Calculations on ordered ScSe0.5S0.5 (#166) with HSE06 hybrid DFT yield a lowest optical phonon at the zone centre (negative if imaginary) of 165.0 cm⁻¹.
With SevenNet-0 (machine-learned potential), we obtain for ScCu4Au (F-43m) a bulk modulus of 128 GPa.
Calculations on V2Ga (#139) with PET-MAD-S 1.6 (machine-learned potential) yield a lowest optical phonon at the zone centre (negative if imaginary) of 216.7 cm⁻¹.
Calculations on YScIn2N4 (#119) (biaxial ε∥ = +3%, (001) plane) with SevenNet-l3i5 (machine-learned potential) yield a volume of 13.7 Å³/atom.
With HSE06 hybrid DFT, we obtain for Li3Tl (#225) (at 4.5 GPa) a lowest optical phonon at the zone centre (negative if imaginary) of 226.5 cm⁻¹.
In experiments on TiO2 (Pbcn), the band gap is 3.18 eV (powder, nanostructure, valence-loss EELS and UV-VIS diffuse reflectance). With DD-r²SCANH, we obtain for titanium dioxide-II (#60) (biaxial ε∥ = -1.5%, (001) plane) a computed band gap of 4.31 eV.
Calculations on Sr4MgO5 (#139) with r2SCAN meta-GGA (remark: without LO-TO splitting) yield a top optical phonon of 625 cm-1.
Calculations on TiNi5Sb (#123) with DFT-LDA yield a density of states within about 0.2 eV of the Fermi level of 0.620 states/eV per atom.
With r²SCAN+rVV10, we obtain for Pb6HfO8 (#225) a mean electron mass of 0.08 m_e.
Calculations on ZnPb2Br5Cl (#8) with r2SCAN meta-GGA yield a lowest optical phonon at the zone centre (negative if imaginary) of -38.85 cm⁻¹, a mean electronic relative permittivity of 4.294 and a long-wavelength refractive index (mean over directions) of 2.072.
Calculations on ordered Sn0.4Si0.6 (#160) with BEEF-vdW yield a density of states within about 0.4 eV of the Fermi level of 0.050 states/eV per atom.
Calculations on ordered Sn0.5Ge2.5Pb2 (#160) with MS-B86bl yield a density of states within about 0.2 eV of the Fermi level of 0.141 states/eV per atom.
Calculations on H3BOF4 (#2) (at 3 GPa) with HSE06+D3(BJ) yield a lowest optical phonon at the zone centre (negative if imaginary) of 89.02 cm⁻¹.
With EAM (force field), we obtain for TaWCo6 (#123) a bulk modulus of 213 GPa.
With optB88-vdW, we obtain for Mg2Zn4S2TeSe3 (#5) a mean electron mass of 0.14 m_e.
With HISS, we obtain for HfPd6Zn (#123) ((001) in-plane biaxial strain of +1.5%, no out-of-plane cell relaxation) a density of states within about 0.2 eV of the Fermi level of 0.347 states/eV per atom, an energy relative to the unstrained cell of 7.526 meV/atom and a mean in-plane stress, positive in tension of 5.089 GPa.